Zr2Fe(101) (space group I4/mcm), 10.4 Å thick film by PBEsol => E_vac − EF 3.83 eV
PbZnO2 (space group P4/nmm), neutral O vacancy (next to 4 Pb), 32-atom supercell, referenced to the pure elements by PBEsol => defect formation enthalpy ΔHf 3.53 eV
HfTi2N3(010) (space group Immm), 8.7 Å thick film by PET-OMAD-S (machine-learned potential) => surface energy per unit area 1.38 J/m²
HfTiS4 (space group Pc), (010) surface, 12.4 Å film by PBE => surface energy per unit area 0.74 J/m²
ordered Hf0.25Ti0.75N(010) (space group C2/m), 6.1 Å thick film by PBEsol => computed band-gap energy 0.00 eV
GeSi5 (space group I-4m2) by PBEsol => a 3.874 Å, lattice constant c 16.43 Å
ordered GeS0.2Te0.8 (space group Cm) by HSE06@PBE => computed direct gap Eg,dir 0.931 eV
CuPt-ordered InAlP2 (space group R3m), neutral In-on-Al antisite, 28-atom cell, from the pure elements by PET-OMat-S (machine-learned potential) => defect formation enthalpy ΔHf 0.67 eV
In2SSe2, ultrathin sheet by PBE (remark: doubtful) => ionization potential 6.20 eV
ordered Mg0.25Cd0.75S (space group P2_1/m), P-on-S substitution (next to 6 Cd), 1 of 16 replaced by PBEsol => a 6.538 Å, b-axis lattice constant 3.775 Å, lattice constant c 12.64 Å, mean dopant–neighbour distance over the 6 closest atoms 2.677 Å, relative variation of the volume per atom 0.033 %
WMo2S3Se3 (space group Cm) by PBE+D3(BJ) (remark: doubtful) => me* 0.59 mₑ
LaAgHf2O6 (space group Pmn2_1) by r2SCAN+D3(BJ)-ATM => computed largest gap near EF 3.227 eV, computed HOMO-LUMO gap 3.227 eV
GeSi4C (space group Cm), B-on-C substitution, 1 of 6 replaced by PET-MAD-S 1.6 (machine-learned potential) => substitution energy -0.63 eV
TiSnS2Se2 (space group P3m1), Ga-on-Sn substitution, 1 of 4 replaced by PET-OMat-S (machine-learned potential) (remark: doubtful: it includes the strain energy of another functional's geometry) => substitution energy 0.45 eV
CrCl3 (space group P3_212) by rev-vdW-DF2 => highest spin magnetic moment among all atomic sites 2.842 μ_B; vs lab value: ordered moment = 2.82 μB (for Cr, 4.2 K)
PtPdSe2S2 (space group Pc), ultrathin sheet, 1-layer slab by rev-vdW-DF2 => avg. NN distance rNN 2.305 Å, vertical height h between the lowest and highest atoms 5.419 Å, a 5.591 Å, b-axis lattice constant 5.722 Å
hexagonal Laves phase TaCr2(10-10), 8.4 Å thick film by PBEsol (remark: doubtful) => E_vac − EF 4.36 eV
Hf2ZrTiO8 (space group P-42m) by HSE06 (remark: doubtful: it includes the strain energy of another functional's geometry) => E_mix (ref. HfZrO4 and HfTiO4, both Pban) -9.184 meV per atom
α-cristobalite SiO2(001) (space group P4_12_12), 10.3 Å thick film by r2SCAN => electron affinity χ 3.84 eV; vs lab value: SiO2 (amorphous): electron affinity = 0.9 eV (300 K, approximate)
2H Cu3Al martensite(100), 8.3 Å thick film by LDA (remark: doubtful: it includes the strain energy of another functional's geometry) => surface energy per unit area 1.68 J/m²
ZrTa2 (space group I4/mmm) by PBEsol => electronic density of states near the Fermi level (within about 0.2 eV) 1.284 states/eV per atom, average band velocity magnitude at EF 3.700 10⁵ m/s
Sc2AgGeN4 (space group P-6m2), In substituting for Sc, 1 in 8 by PBEsol (remark: doubtful) => electronic density of states near the Fermi level (within about 0.4 eV) 0.221 states/eV per atom
NbMo3S8 (space group P-6m2), neutral S vacancy (site 4 of 4), supercell size: 36 atoms by PBE+D3(BJ) => mean outward relaxation of the nearest neighbours around the defect 0.056 Å, largest displacement magnitude among host-lattice atoms 0.060 Å
Pb4SO3, sheet by PBEsol (remark: doubtful: the cell and its end members may not have kept one structure) => mixing energy relative to isostructural PbO and PbS sheets 129.0 meV per atom
TiO2(010) (space group Pnma), 7.5 Å thick film by LDA (remark: doubtful: it includes the strain energy of another functional's geometry) => surface energy per unit area 0.57 J/m²; vs lab value: TiO2 (rutile, P42/mnm): mean surface energy = 2.2 J/m² (calorimetry)
GeSiN2O (space group P2_1) by PBE => computed largest gap near EF 3.878 eV, computed HOMO-LUMO gap 3.878 eV
NbMoSe4 (space group Cm), sheet, 1 layer by r2SCAN+D3(BJ)-ATM => E_vac − EF 5.64 eV
YB6 (space group Pm-3m) by revTPSS => electronic density of states near the Fermi level (within about 0.4 eV) 0.119 states/eV per atom
LiHg3 (space group P6_3/mmc), with +1.2% equibiaxial strain applied parallel to (0001) by PBEsol => electronic density of states near the Fermi level (within about 0.4 eV) 0.283 states/eV per atom
TaNbC2 (space group P-6m2), (11-20) surface, 4.5 Å film by PBEsol => avg. NN distance rNN 2.095 Å, vertical distance between the film's topmost and bottommost nuclei 2.804 Å, shortest nearest-neighbor distance 2.041 Å
rock-salt HfN(001), 11.3 Å thick film by LDA => computed band-gap energy 0.00 eV; vs lab value: bulk HfN (Fm-3m): band gap = 0 eV (a metal, no gap)
D022-TiGa3 (space group I4/mmm) by LDA (remark: doubtful: it includes the strain energy of another functional's geometry) => formation enthalpy -0.44 eV per atom